Computed values

- Ti2GaC MAX phase in P63/mmc: DFT (PBEsol) volume 13.3 Å³ per atom
- rock salt MgO: PBE+D3(BJ) volume 9.3 Å³ per atom; vs expt.: volume = 9.34 Å³/atom (diffraction)
- vacancy-ordered double perovskite Cs2SnCl6: DFT (PBEsol) volume 30.8 Å³ per atom; vs expt.: volume = 30.97 Å³/atom (diffraction)
- PbTiS3 in #99: r2SCAN meta-GGA volume 24.5 Å³ per atom
- C15 ZrZn2: DFT-LDA volume 15.6 Å³ per atom; vs expt.: volume = 16.86 Å³/atom (diffraction)
- hcp Y in P63/mmc: DFT (PBE) volume 32.8 Å³ per atom; vs expt.: volume = 33.01 Å³/atom (diffraction)
- Li3In2 in #166: PET-OMat-S (machine-learned potential) volume 19.0 Å³ per atom; vs expt.: volume = 19.18 Å³/atom (diffraction)
- tetragonal SrC2, uniaxial strain ε = -2% along [110]: r2SCAN meta-GGA volume 18.8 Å³ per atom; vs expt.: unstrained SrC2 (I4/mmm): volume = 19.09 Å³/atom (diffraction)
- Ta in #229, under biaxial strain of +3% in the (001) plane: PET-OMAD-S (machine-learned potential) volume 18.0 Å³ per atom; vs expt.: unstrained Ta (Im-3m): volume = 18.06 Å³/atom (diffraction)
- K2PtBr4 in #123: LAK volume 33.6 Å³ per atom
- ordered Na0.75Li0.25Cl in #221: DFT (PBEsol) volume 20.6 Å³ per atom
- TiSiC2 in #156, uniaxial strain ε = +0.75% along [11-20]: r2SCAN meta-GGA volume 11.7 Å³ per atom
- NaNCO in #160, 8 GPa: DFT (PBEsol) volume 11.6 Å³ per atom; vs expt.: NaNCO (R3m) at ambient pressure: volume = 13.93 Å³/atom (diffraction)
- rock salt LiCl, 2 GPa: DFT (PBEsol) volume 15.5 Å³ per atom; vs expt.: LiCl (Fm-3m) at ambient pressure: volume = 17.00 Å³/atom (diffraction)
- TaNbC in P-3m1, 2 + 2 superlattice: DFT (PBEsol) volume 13.7 Å³ per atom
- Nb2AlC MAX phase, 6 GPa: PET-OMAD-S (machine-learned potential) volume 13.9 Å³ per atom